DFT results

[DFT (r2SCAN)] L12 VPd3: total magnetic moment per atom = 0.4 μB/atom
[DFT (PBEsol)] cubic YScAgZn [F-43m, No. 216]: density of states within about 0.4 eV of the Fermi energy = 0.960 states/eV per atom
[DFT (r2SCAN)] C40 niobium digermanide, neutral V(Ge) defect, 27-atom host supercell: avg. 1NN radial relaxation around the defect (+ outward, − inward) = -0.024 Å, maximum displacement of a host atom from its unrelaxed position = 0.164 Å
[hybrid DFT (HSE06)] monoclinic Sr2ZnNBi [P2_1/m, No. 11], Sb(Bi) defect, on 1 of 6 sublattice sites: calculated largest energy gap near the Fermi level = 0.771 eV, calculated HOMO-LUMO gap = 0.771 eV
[hybrid DFT (HSE06)] (110)-oriented tetragonal ScPt5Zn4 surface [P4/mmm, No. 123], 6.1 Å thin film: WF = 4.4 eV
[DFT (r2SCAN)] Pb3CdSeTe3 [Amm2], (010) surface, 8.8 Å film: electron affinity = 3.6 eV
[BLYP] (010)-oriented monoclinic Cd4HgS3Te2 surface [Cm, No. 8], 8.6 Å thin film: IP = 5.1 eV
[DFT (PBEsol)] trigonal Pt2AgSe3 [P-3m1, No. 164], neutral Se(Pt) defect (6-fold site), 36-atom host supercell, chemical potentials taken from the elemental phases: formation enthalpy = 0.7 eV
[PET-OMat-S (machine-learned potential)] (010)-oriented monoclinic CoRhAs2 surface [P2_1/m, No. 11], 3.5 Å thin film: specific surface energy = 0.4 J/m^2
[DFT (r2SCAN)] Ir3PtAl4 [P4/mmm], neutral Pt vacancy, 32-atom cell: avg. 1NN radial relaxation around the defect (+ outward, − inward) = -0.033 Å, maximum displacement of a host atom from its unrelaxed position = 0.058 Å
[DFT (PBEsol)] CaAg4P2 [Cmmm]: density of states within about 0.4 eV of the Fermi energy = 0.253 states/eV per atom
[DFT (r2SCAN)] tetragonal KTaN2 [I-42d, No. 122], C(N) defect, on 1 of 16 sublattice sites: calculated largest energy gap near the Fermi level = 1.856 eV, calculated HOMO-LUMO gap = 0.480 eV; vs experimental value: undoped KTaN2 (Pbca): band gap = 2.5 eV (powder, diffuse reflectance)
[PBEsol+DMFT] (010)-oriented orthorhombic TiIr2 surface [Cmmm, No. 65], 11.8 Å thin film: largest screened d-shell local moment in the paramagnetic phase = 0.110 Bohr magnetons, largest instantaneous d-shell magnetic moment = 1.564 Bohr magnetons, quasiparticle mass enhancement factor m*/m_b = 1.039
[hybrid DFT (HSE06)] CaSbO4 [P-1], (100) surface, 15.4 Å film: electron affinity = 3.7 eV
[PET-OMat-S+D3(BJ) (machine-learned potential)] monoclinic Al2Ga3N3As2 [C2, No. 5]: longitudinal wave velocity of the polycrystalline aggregate = 6.452 km s⁻¹, speed of sound (shear waves, polycrystal) = 3.696 km s⁻¹, Debye characteristic temperature from elastic data = 498.9 K
[hybrid DFT (HSE06)] (10-10)-oriented rhombohedral silver aluminium diselenide surface [R-3m, No. 166], 6.4 Å thin film: calculated minimum direct band gap = 0.748 eV; vs experimental value: bulk AgAlSe2 (chalcopyrite, I-42d): band gap = 2.55 eV
[DFT (r2SCAN)] rock-salt hafnium(III) nitride, Au(Hf) defect, on 1 of 27 sublattice sites: density of states within about 0.4 eV of the Fermi energy = 0.259 states/eV per atom
[DFT (r2SCAN)] ScPd5In2 [I4/mmm], neutral Sc vacancy, 32-atom cell: density of states within about 0.4 eV of the Fermi energy = 0.394 states/eV per atom
[mBEEF] (010)-oriented orthorhombic TiMoAl2 surface [Imm2, No. 44], 12.6 Å thin film: calculated electronic band gap = 0.0 eV
[hybrid DFT (HSE06)] rhombohedral Cd2AlBiO6 [R3, No. 146], Ag(Cd) defect (site 2 of 2), on 1 of 8 sublattice sites (remark: doubtful: it includes the strain energy of another functional's geometry): substitution energy = 3.3 eV
[vdW-DF2] (110)-oriented tetragonal Sc4TiSb5 surface [I4/mmm, No. 139], 11.5 Å thin film: WF = 4.4 eV
[hybrid DFT (HSE06)] (101)-oriented tetragonal Lu2MoO6 surface [I-42m, No. 121], 15.4 Å thin film: average nearest-neighbor distance = 1.936 Å, separation of the film's two opposite outermost atomic planes = 14.32 Å, minimum interatomic distance = 1.682 Å
[DFT (PBEsol)] monoclinic Sn3GeSi10 [Cm, No. 8], Ga(Si) defect (site 9 of 10), on 1 of 50 sublattice sites: density of states within about 0.4 eV of the Fermi energy = 0.093 states/eV per atom
[AM05] Zn2SiO4-V [Imma], Cu substituting for Zn (site 2 of 3), 1 in 8: net magnetic moment of the simulation cell (spin only) = 1 Bohr magnetons, maximum spin magnetic moment on a single atom = 0.588 Bohr magnetons